Simulation summary

ordered GaTe0.25Se0.5S0.25 (Cm), -1.2% biaxial strain in the (001) plane / LDA / strain energy: 2.228 meV/atom / ⟨σ_∥⟩ (tension positive): -1.245 GPa
MoAlGe (P3212), -1.2% biaxial strain in the (0001) plane / LDA / DOS near E_F (about ±0.2 eV): 0.575 states/eV per atom
SnO2 (P6222) / r2SCAN (remark: without LO-TO splitting) / top zone-centre optical mode: 923 cm^-1; vs observed: SnO2 (rutile, P42/mnm): highest zone-centre phonon 779.2 cm⁻¹ (powder, Raman)
GeInSbSe4 (I-4m2) / LDA / DOS near E_F (about ±0.2 eV): 0.217 states/eV per atom
ZnSnBr6, 2D sheet / PW91 / electron affinity: 5.19 eV
rock-salt NbC / PBEsol / C44: 170.7 GPa; vs observed: C44 150 GPa (rock salt, single crystal)
Li2As3 (C2/m), on the lattice of Li2P3 / LAK / calculated electronic band gap: 0.80 eV
24R-SiC (R3m), +0.75% uniaxial strain along [11-20] / PET-OMat-S (machine-learned potential) / strain energy: 0.843 meV/atom / σ (uniaxial, tension positive): 3.368 GPa
KSrZrNbO6 (P4/nmm) / HSE06@PBE / calculated electronic band gap: 2.99 eV
Mn3Ga (Pm-3n) / PBEsol / calculated electronic band gap: 0.00 eV; vs observed: Mn3Ga (tetragonal DO22, I4/mmm): band gap 0 eV (a metal, no gap)
PtRhAl2 (P4/mmm), at 12 GPa / PBE / DOS near E_F (about ±0.2 eV): 0.388 states/eV per atom
Tm2LaCo4Si4 (Immm) / PBE / ΔH_f: -0.69 eV atom⁻¹